PET-OMat-S (machine-learned potential) gives Cu3Li3PAs [No. 156] (+1% axial strain in the [1-100] direction) an atomic volume of 13.8 Å3/atom.
LDA gives ScGaO3 [I4/mcm] an atomic volume of 10.0 Å3/atom.
HSE06@PBE gives GaInO3 [No. 148] ((0001) plane strained biaxially by +2.4%) a calculated minimum direct energy gap of 2.764 eV. In experiments on unstrained GaInO3 (β-Ga2O3 type, C2/m), the band gap is 3.3 eV (approximate).
GFN1-xTB (tight binding) gives Ge7Si5 [No. 156] ((10-10) plane strained biaxially by -3%) a strain-induced change in total energy of 19.24 meV per atom and an average in-plane normal stress (+ tensile, − compressive) of -4.302 GPa.
GFN1-xTB (tight binding) predicts that B2NP [Amm2] has a calculated VBM–CBM gap of 0.75 eV.
AM05 predicts that AlSrSi [No. 187] has a density of electronic states g(E) within roughly 0.2 eV on either side of the Fermi level of 0.412 states/eV per atom and an average Fermi velocity of 5.815 10⁵ m/s.
PBE predicts that WNbS3Se [No. 156] (+2% axial strain in the [11-20] direction) has a density of electronic states g(E) within roughly 0.2 eV on either side of the Fermi level of 0.447 states/eV per atom.
PET-OMAD-S (machine-learned potential) gives rock-salt TiN [Fm-3m] (+3% uniaxial strain along [001], other dimensions held) a strain-induced change in total energy of 13.87 meV per atom and a uniaxial normal stress (compression negative) of 14.91 GPa.
r2SCAN+rVV10 predicts that ScGaN2 [R-3m] has a formation energy per atom of -1.26 eV atom⁻¹.
PBE predicts that TaBaS3 [No. 194] has an atomic volume of 23.9 Å3/atom. Measurements on TaBaS3 (P63/mmc) find a volume of 23.31 Å³/atom (diffraction).
PBE predicts that Cd5S2SeTe2 [No. 119] has a lattice parameter a of 4.446 Å, a c-axis length of 31.08 Å, a ρ of 5.191 g cm⁻³, a mean nearest-neighbour (NN) spacing of 2.686 Å, a shortest Te–neighbor distance in the first coordination shell of 2.833 Å and a maximum distance from Te to its first-shell neighbors of 2.834 Å.
HSE06@PBE predicts that PdSrBaO3 [No. 44] has a calculated VBM–CBM gap of 2.12 eV.